Calculated properties

schafarzikite-type NiSb₂O₄ / r2SCANh (remark: not the ground state) / largest spin moment on one atom: 1.709 μB
rubidium lithium vanadium oxide (Rb₂Li₃VO₄) (space group Ibam) / PBE+U / largest spin moment on one atom: 1.820 μB
NiV₂O₆ (nickel metavanadate) (space group P1̄), under uniaxial strain of +2% in the [001] direction, other dimensions fixed / PBEsol / largest spin moment on one atom: 1.395 μB / energy relative to the unstrained cell: 2.509 meV/atom / uniaxial stress, positive in tension: 3.790 GPa
praseodymium cadmium titanium oxide (Pr₂CdTiO₆) (space group Fm3̄m), constrained to the Pr₂CoTiO₆ lattice / PBEsol / largest spin moment on one atom: 2.008 μB
goethite (HFeO2) (space group Pnma), +3% biaxial strain in the (010) plane / PBE / largest spin moment on one atom: 3.683 μB / energy relative to the unstrained cell: 7.364 meV/atom / mean in-plane stress, positive in tension: 4.393 GPa [expt.: unstrained HFeO2 (Pnma): ordered moment 3.8 μB (powder, for Fe, quoted from Bocquet and Kennedy)]
palladium chromium oxide (PdCrO₂) (space group C2/m), -1.5% [010] uniaxial strain / LDA / largest spin moment on one atom: 2.457 μB [expt.: unstrained PdCrO2 (delafossite, R-3m): ordered moment 2.2 μB (single crystal, for Cr, 2 K, single-crystal neutron diffraction)]
Zr9Mn4P (space group Cmcm) / PBE / largest spin moment on one atom: 1.770 μB
intermetallic TaMoIn₆ (space group P4/mmm), (100) biaxial strain, ε = +1% / PBE / largest spin moment on one atom: 0.968 μB / energy relative to the unstrained cell: 1.815 meV/atom / mean in-plane stress, positive in tension: 1.331 GPa